Calculated properties

wurtzite BeO (P63mc), +1.6% uniaxial strain along [0001], other dimensions held / DFT (PBE) / calculated minimum direct energy gap 7.490 eV; vs experimental value: unstrained BeO (wurtzite, P63mc): band gap = 10.6 eV
MgS (Fm-3m), on the lattice of MgSe / PBE+SOC / calculated minimum direct energy gap 2.485 eV
BeTe (F-43m) / HSE06 hybrid DFT / calculated minimum direct energy gap 4.485 eV; vs experimental value: smallest direct gap = 4.1 eV (298 K)
Ge2BiSb3Te8, free-standing 2D crystal, +0.75% biaxial strain in its plane / DFT (PBE) / calculated minimum direct energy gap 0.478 eV
4H-SiC (P63mc), +2% biaxial strain in the (11-20) plane / GW (G₀W₀@PBEsol) / calculated minimum direct energy gap 4.062 eV; vs experimental value: unstrained SiC (3C, F-43m): smallest direct gap = 6.0 eV (298 K)
In2B3N5 (Fmm2), at 1.5 GPa / SCAN / calculated minimum direct energy gap 2.746 eV
Sc5InN6 (P4/mmm) / PBE0 / calculated minimum direct energy gap 1.791 eV
ordered Hf0.5Zr0.5O2 (R-3m) / DFT (PBEsol) / calculated minimum direct energy gap 3.621 eV